Calculated properties

BLYP run on Nb₂Mn₄O₉ in P3̄c1 finished: volume = 12 Å³/atom; vs measured: volume 11.74 Å³/atom (diffraction)
r²SCAN+U run on Mn2Mo3O8 in P63mc finished: volume = 12 Å³/atom; vs measured: volume 11.48 Å³/atom (293 K, diffraction)
rev-vdW-DF2 run on alpha-SrSiO₃ in C2/c finished: volume = 15 Å³/atom; vs measured: volume 14.87 Å³/atom (293 K, diffraction)
optB86b-vdW run on zinc-blende BeSe in F-43m finished: volume = 17 Å³/atom
r²SCAN+D4 run on K6Yb3P5S20 in C2/c finished: volume = 28 Å³/atom
BLYP run on malayaite (SnCaSiO₅) finished: volume = 13 Å³/atom; vs measured: volume 12.16 Å³/atom (diffraction)
r²SCAN+D4 run on magnesiochromite (Cr₂MgO₄) finished: volume = 11 Å³/atom; vs measured: volume 10.33 Å³/atom (diffraction)
HSE06+D3 run on Pb₃Sc₅ in P6₃/mcm finished: volume = 23 Å³/atom; vs measured: volume 23.90 Å³/atom (diffraction)
LAK run on InPd in Pm3̄m finished: volume = 19 Å³/atom
vdW-DF3-opt2 run on B2 AuEr finished: volume = 22 Å³/atom; vs measured: volume 22.08 Å³/atom (diffraction)
AM05 run on α-MnAs in P6₃/mmc finished: volume = 15 Å³/atom; vs measured: MnAs (Pnma): volume 16.73 Å³/atom (diffraction)
LAK run on Pb2V2O5(SeO3)2 in P-1 finished: volume = 15 Å³/atom; vs measured: volume 14.04 Å³/atom (293 K, diffraction)
PET-OMat (a learned potential that was trained on PBE), at its own relaxed structure and not DFT's run on AlB2-type ScB2 in P6/mmm finished: volume = 10 Å³/atom; vs measured: volume 10.08 Å³/atom (diffraction)
PBEsol run on O'3-NaNiO2 in C2/m finished: volume = 10 Å³/atom; vs measured: volume 9.98 Å³/atom (diffraction)
r2SCAN run on HoIr in Pm-3m finished: volume = 19 Å³/atom; vs measured: volume 19.36 Å³/atom (diffraction)
r²SCANh run on Cs₅P₅Se₁₂ in P4̄ finished: volume = 35 Å³/atom; vs measured: volume 33.46 Å³/atom (292 K, diffraction)
PBE0 run on ScCu2 in I4/mmm finished: volume = 15 Å³/atom
r²SCAN+D3 run on MgEu₉B₂₀O₄₁S₂ in P6₃/m finished: volume = 10 Å³/atom
revPBE run on alpha-Al2O3 in R-3c finished: volume = 9 Å³/atom; vs measured: volume 8.47 Å³/atom (diffraction)
HSE06 run on SnMn₃ in P6₃/mmc finished: volume = 18 Å³/atom; vs measured: volume 15.77 Å³/atom (diffraction)
SCAN run on rocksalt LiCl finished: volume = 17 Å³/atom; vs measured: volume 17.00 Å³/atom (diffraction)
HSE06 run on Ni₃TeO₆ in R3 finished: volume = 10 Å³/atom; vs measured: volume 10.37 Å³/atom (292 K, diffraction)
optB86b-vdW run on α-NiS in P6₃/mmc finished: volume = 13 Å³/atom; vs measured: volume 13.71 Å³/atom (300 K, diffraction)
r²SCAN+rVV10 run on double perovskite Ba2MgWO6 in Fm-3m finished: volume = 13 Å³/atom; vs measured: volume 13.35 Å³/atom (diffraction)
LAK run on Cr3Si-type AlMo₃ finished: volume = 16 Å³/atom
LAK run on Ba4Cu3Ge20 in Pm-3n finished: volume = 24 Å³/atom; vs measured: volume 22.53 Å³/atom (diffraction)
optB88-vdW run on griceite (LiF) finished: volume = 8 Å³/atom; vs measured: volume 8.17 Å³/atom (diffraction)
vdW-DF2 run on alpha-Dy finished: volume = 33 Å³/atom; vs measured: volume 31.53 Å³/atom (49 K, diffraction)
optB86b-vdW run on B20 RuGe in P2₁3 finished: volume = 14 Å³/atom
vdW-DF-cx run on InSb₂Se₄Br in C2/m finished: volume = 27 Å³/atom; vs measured: volume 27.35 Å³/atom (293 K, diffraction)
vdW-DF2 run on fcc Ir in Fm-3m finished: volume = 16 Å³/atom; vs measured: volume 14.15 Å³/atom (diffraction)
vdW-DF-cx run on B33 HfPt in Cmcm finished: volume = 18 Å³/atom; vs measured: HfPt (Pm-3m): volume 16.85 Å³/atom (diffraction)